First-principles data

Compound & Space group & Functional & Result & experiment \\
\hline
Zr4Rh7Si6 & No. 229 & r2SCAN & average volume per atom 15.3 Å^3/atom & - \\
Cs2ZnBr4 & No. 62 & HSEsol & calculated bandgap energy 5.06 eV & - \\
Cs3Cu2AuSb2 & No. 12 & r2SCAN & total magnetic moment per atom 0.00 μB per atom & - \\
Th2(CN2)N2 & No. 164 & r²SCAN+rVV10 & calculated bandgap energy 2.33 eV & - \\
MnGe & No. 191 & r2SCAN & mass density 6.35 g cm⁻³; atomization energy per atom 3.55 eV per atom & - \\
Na2PtO3 & C2/m & r2SCAN & average volume per atom 11.2 Å^3/atom & Na2PtO3 (C2/c): volume 11.23 Å³/atom (diffraction) \\
KBe4P3 & No. 123 & r²SCAN+rVV10 & total magnetic moment per atom 0.00 μB per atom & - \\
NaSnF3 & No. 186 & r2SCAN & total magnetic moment per atom 0.00 μB per atom & - \\